Simulation summary

[GGA-PBEsol] Sr₂RhCoSi₂ (P4̄m2), +2.4% biaxial strain in the (001) plane: volume = 23 Å³ per atom
[GGA-PBEsol] Ag₂PdO₂ (Immm), -1% biaxial strain in the (010) plane: volume = 13 Å³ per atom; vs lab value: unstrained Ag2PdO2 (Immm): volume = 13.56 Å³/atom (diffraction)
[HSEsol] Ba₃Ta₂O₃S₄ (P6₃): computed band gap = 0.0 eV
[r²SCAN] AgAl₂S₄ (P4̄2m), +1% biaxial strain in the (001) plane: strain normal to the (001) plane = -0.966 %
[r2SCAN+rVV10] ScBN₂ (P3m1), on the lattice of AlBN2: density of states within about 0.4 eV of the Fermi level = 0.691 states/eV per atom
[r²SCAN] W₃MoO₁₂ (Pmmm), -1.6% biaxial strain in the (010) plane (remark: doubtful): hole mass (harmonic mean over directions) = 1.647 m_e
[TASK] InAl₄As₄Sb (I4̄m2), +2.4% biaxial strain in the (001) plane: electron effective mass = 0.19 electron masses
[HSEsol] Y₃Pt₂Hg₃ (P6̄2m): density of states within about 0.2 eV of the Fermi level = 0.466 states/eV per atom
[GGA-PBEsol] InGa2Al3N6 (P3m1): volume = 12 Å³ per atom
[MVS] LaCmBr3Cl3 (P-6), -1.5% uniaxial strain along [11-20]: largest spin moment on one atom = 6.573 μB
[rVV10] C₁₂H₁₆Cl₄N₂O₆Pt (P1̄), at 2 GPa: lowest optical phonon at the zone centre (negative if imaginary) = 51.12 cm⁻¹
[LAK] CsK₃Cl₈F₄ (I4/mmm) (remark: doubtful: it includes the strain energy of another functional's geometry): formation energy = -1.6 eV per atom
[PBEsol+SOC] Y₂PN₂ (I4/mmm): computed band gap = 0.0 eV
[HSE06+D3] C6H7FO3 (P1): volume = 8 Å³ per atom; vs lab value: volume = 8.39 Å³/atom (150 K, diffraction)
[HSE] CsAgO (I4/mmm): elastic constant C33 = 39.26 GPa, elastic constant C44 = 5.85 GPa, Poisson's ratio (Hill average) = 0.334, longitudinal speed of sound in a polycrystal = 2.597 km/s, transverse speed of sound in a polycrystal = 1.296 km/s, elastic Debye temperature = 143.0 K
[PET-OMat-S (machine-learned potential)] MgPd₄Cu₄ (I4/mmm): bulk modulus = 132 GPa
[rev-vdW-DF2] rhombohedral Bi2Se3 (R-3m), +1.5% uniaxial strain along [1-100]: energy relative to the unstrained cell = 1.171 meV/atom, uniaxial stress, positive in tension = 0.886 GPa
[GGA-PBEsol] SrSbS₄ (P1̄): computed band gap = 0.7 eV
[r²SCAN] Pt2Ni3TiAl6 (Amm2): formation energy = -0.7 eV per atom
[HSE06+D3] La₂GeBr₂ (P3̄m1): computed smallest direct gap = 0.865 eV, hole mass (harmonic mean over directions) = 0.789 m_e
[r2SCAN+D3(BJ)] TiSnPtTe₆ (R3): formation energy = -0.4 eV per atom
[GGA-PBEsol] KSrGeO3F (P-6m2): electron effective mass = 0.51 electron masses
[HSE] MnPtCu₂ (P4/mmm), at 7.5 GPa: computed band gap = 0.0 eV
[LDA] MgHg₇S₄Se₄ (P3m1) (remark: doubtful: it includes the strain energy of another functional's geometry): formation energy = -0.4 eV per atom